With r2SCAN, we obtain for Cs3Ag2I (P4/mmm) an atomic volume of 46 Å3/atom. Calculations on Mn4BC (Pbcm) (superlattice with 2/2 periodicity) with PBEsol yield an atomic volume of 8 Å3/atom. Calculations on Hf2Ni8AgHg (P-4m2) (superlattice with 1/1 periodicity) with r2SCAN yield an atomic volume of 13 Å3/atom. Calculations on TiPtNiCd (I-4m2) with MACE-MPA-0 (machine-learned potential) yield an atomic volume of 15 Å3/atom. With r2SCAN, we obtain for AgAl (P21/m) an atomic volume of 17 Å3/atom. In experiments on AgAl (R-3m), the volume is 17.18 Å³/atom (diffraction). Calculations on MoSi2-type Ti2Zn with r2SCAN yield an atomic volume of 16 Å3/atom. With PBEsol, we obtain for UCo2Pt2Sn (Imm2) (superlattice with 1/1 periodicity) (remark: doubtful) an atomic volume of 16 Å3/atom. With LDA, we obtain for chalcopyrite CuBSe2 (I-42d) an atomic volume of 16 Å3/atom. Calculations on Hf2Ir3Ni3 (Pmmm) with MACE-MPA-0 (machine-learned potential) yield an atomic volume of 14 Å3/atom. With HSE06, we obtain for Ga2SSe2 (I41md) an atomic volume of 28 Å3/atom. With r2SCAN, we obtain for MoFe3Co (Cm) (remark: doubtful) an atomic volume of 12 Å3/atom. Calculations on LaZnGa2Ge (I4mm) with r2SCAN yield an atomic volume of 20 Å3/atom. With PET-OMat-S (machine-learned potential), we obtain for Zr4Co4NiPd (Pmmn) (superlattice with 2/2 periodicity) an atomic volume of 16 Å3/atom. With HSE06, we obtain for MgHfNbC (P2/c) (superlattice with 2/2 periodicity) an atomic volume of 17 Å3/atom. Calculations on Ag2AsPSe2 (P21/m) (superlattice with 1/1 periodicity) with r2SCAN yield an atomic volume of 24 Å3/atom. With PBEsol+D3(BJ), we obtain for ordered Ba0.5Sr0.5CdBiH (P4mm) (superlattice with 1/1 periodicity) an atomic volume of 22 Å3/atom. With r2SCAN, we obtain for Ti4CO2N (P4/mmm) (superlattice with 2/2 periodicity) an atomic volume of 10 Å3/atom. With r2SCAN, we obtain for SnS2 (I-42d) an atomic volume of 29 Å3/atom. With MACE-MPA-0 (machine-learned potential), we obtain for NdPt2SiGe (I4mm) (1 + 1 superlattice) an atomic volume of 19 Å3/atom. With rev-vdW-DF2, we obtain for WNbS4 (P-6m2) an atomic volume of 19 Å3/atom. With PET-MAD-S 1.6 (machine-learned potential), we obtain for LiCu2Pd2In (P-4m2) (superlattice with 2/2 periodicity) an atomic volume of 16 Å3/atom. Calculations on W2BC2 (Imm2) with optPBE-vdW yield an atomic volume of 10 Å3/atom. With HSE06, we obtain for cesium manganese bromide (P63/mmc) (remark: not the ground state) an atomic volume of 35 Å3/atom. As measured, CsMnBr3 (P63/mmc) has a volume of 32.76 Å³/atom (diffraction). With PBEsol, we obtain for SrCdSb2 (P4/nmm) an atomic volume of 28 Å3/atom. With BEEF-vdW, we obtain for HfTiO (P2/c) (superlattice with 2/2 periodicity) an atomic volume of 14 Å3/atom. With PBEsol, we obtain for Pb2CdHgS3Se (R3m) (2 + 2 superlattice) an atomic volume of 23 Å3/atom. With rigid-ion Morse (force field), we obtain for Ba2ZrTiO6 (P4mm) (2 + 2 superlattice) an atomic volume of 14 Å3/atom. With r2SCAN+SOC, we obtain for WC2 (R-3m) an atomic volume of 9 Å3/atom. Calculations on AuCuCoSn (Pmmm) with r2SCAN yield an atomic volume of 15 Å3/atom. Calculations on Hg2OTe (I-42d) with r2SCAN yield an atomic volume of 25 Å3/atom. Calculations on NbVCrAl (Ama2) with PBEsol yield an atomic volume of 14 Å3/atom. With PET-OMat-S (machine-learned potential), we obtain for dimanganese boride (I4/mcm) an atomic volume of 9 Å3/atom. Experiment gives Mn2B (I4/mcm) a volume of 9.29 Å³/atom (diffraction).